Compound & Symmetry & Theory & Remark & Result & observed \\
\hline
monoclinic KClO$_{3}$ & - & revPBE+D3 & - & lattice constant a 4.756 Å; lattice constant b 5.678 Å; lattice constant c 7.072 Å; cell angle β 108.49 degrees & a = 4.657, b = 5.591, c = 7.099 Å (single crystal, single-crystal X-ray diffraction, on the paper's own axes) \\
Ba2YbTaO6 & Fm-3m & PBE0 & - & lattice constant a 8.396 Å & a = 8.39 Å (diffraction) \\
covellite CuS & P63/mmc & LDA & - & lattice constant a 3.697 Å; lattice constant c 16.009 Å & a = 3.79 Å (covellite) \\
perite (BiPbO$_{2}$Cl) & - & AM05 & - & lattice constant a 5.641 Å; lattice constant b 12.454 Å; lattice constant c 5.587 Å & a = 5.627, b = 12.425, c = 5.575 Å (diffraction, on the paper's own axes) \\
FeBr$_{2}$ & P$\bar{3}$m1 & HSE06+D3 & D3 may have made this false & lattice constant a 3.731 Å; lattice constant c 6.086 Å & a = 3.74 Å (CdI2 type) \\
titanite (TiCaSiO$_{5}$) & C2/c & SCAN & - & lattice constant a 6.556 Å; lattice constant b 8.679 Å; lattice constant c 7.019 Å; cell angle β 113.79 degrees & - \\
BeTe & F-43m & PBE & - & lattice constant a 5.665 Å & a = 5.626 Å (sphalerite, 298 K) \\
argyrodite-type Ag$_{8}$SiS$_{6}$ & Pna2$_{1}$ & BLYP & it relaxed far from the starting structure & lattice constant a 15.586 Å; lattice constant b 7.868 Å; lattice constant c 11.092 Å & a = 15.058, b = 7.436, c = 10.541 Å (298 K, powder XRD, on the paper's own axes) \\
Ta$_{4}$CaO$_{11}$ & P6$_{3}$22 & HSEsol & - & lattice constant a 6.168 Å; lattice constant c 12.222 Å & a = 6.23, c = 12.22 Å (calciotantite) \\
MnPSe$_{3}$ & R$\bar{3}$ & r2SCAN+rVV10 & - & lattice constant a 6.354 Å; lattice constant c 20.072 Å & a = 6.387, c = 19.996 Å (rhombohedral layered van der Waals, hexagonal setting, diffraction) \\
wolframite-type MoMnO$_{4}$ & - & r2SCAN+D4 & - & lattice constant a 4.723 Å; lattice constant b 5.701 Å; lattice constant c 4.933 Å; cell angle β 90.55 degrees & - \\
WCl$_{6}$ & R$\bar{3}$ & HSE06+D3 & - & lattice constant a 6.067 Å; lattice constant c 16.656 Å & a = 6.09, c = 16.68 Å (α) \\